DFT results

Crystal & Symmetry & System & Theory & Remark & Result & experiment \\
\hline
ZrMo$_{2}$SnSe$_{8}$ & P2/m, no. 10 & at 2 GPa & v2-sregTM & - & density of states within about 0.4 eV of the Fermi level 0.423 states/eV per atom & - \\
Co3Zn2Sn & P-3m1 & - & DFT-r2SCAN & - & density of states within about 0.2 eV of the Fermi level 0.403 states/eV per atom & - \\
YFeZn$_{5}$ & P4/mmm, no. 123 & - & DFT-r2SCAN & not the ground state & density of states within about 0.4 eV of the Fermi level 0.612 states/eV per atom; largest spin moment on one atom 2.725 μB & - \\
Sc$_{2}$MnIr$_{2}$NiAl$_{2}$ & P$\bar{4}$m2, no. 115 & - & BLYP & - & theoretical band gap 0.0 eV & - \\
CaBiF$_{6}$ & R$\bar{3}$, no. 148 & - & SevenNet-l3i5 (machine-learned potential) & doubtful & volume 22 Å³ per atom & - \\
Zr$_{3}$S$_{2}$Se$_{2}$Te$_{2}$ & P3m1, no. 156 & - & r2SCAN+D3(BJ) & - & density of states within about 0.2 eV of the Fermi level 0.388 states/eV per atom & - \\
BiBr$_{3}$ & P2$_{1}$/c, no. 14 & -0.5% uniaxial strain along [010] & vdW-DF2 & - & volume 37 Å³ per atom & unstrained BiBr3 (C2/m): volume = 36.37 Å³/atom (diffraction) \\
rock-salt PbTe & Fm-3m & - & DFT-HSE06 & - & volume 35 Å³ per atom & volume = 33.36 Å³/atom (120 K, diffraction) \\
ordered MgSn$_{0.5}$Si$_{0.5}$N$_{2}$ & Aem2, no. 39 & - & DFT-PBEsol & - & electron effective mass 0.24 electron masses & - \\
Mn$_{2}$Pb$_{3}$Se$_{3}$Te$_{2}$ & R$\bar{3}$m, no. 166 & - & DFT-PBEsol & - & formation energy -0.3 eV per atom & - \\
Sc$_{4}$SnC$_{2}$Se & P$\bar{6}$m2, no. 187 & - & PET-OMat-S (machine-learned potential) & - & bulk modulus 98 GPa & - \\
Cd7HgSeTe7 & R3m & - & DFT-PBEsol & - & formation energy -0.4 eV per atom & - \\
AlIn2Se3 & P1 & +3.6% uniaxial strain along [010], other dimensions held & r2SCAN+D3(BJ) & - & energy relative to the unstrained cell 8.236 meV/atom; uniaxial stress, positive in tension 2.596 GPa & - \\
FeRhPt & I4mm, no. 107 & - & WC & not the ground state & theoretical band gap 0.0 eV & - \\
RaAg$_{2}$SiS$_{4}$ & I222, no. 23 & on the lattice of RaAg2SiSe4 & SCAN & - & theoretical band gap 1.4 eV & - \\
Te2BiAsCl2 & #8 & - & DD-PBE0+SOC & doubtful: the k-points may have missed a band edge, or a crossing of bands & theoretical smallest direct gap 0.987 eV & - \\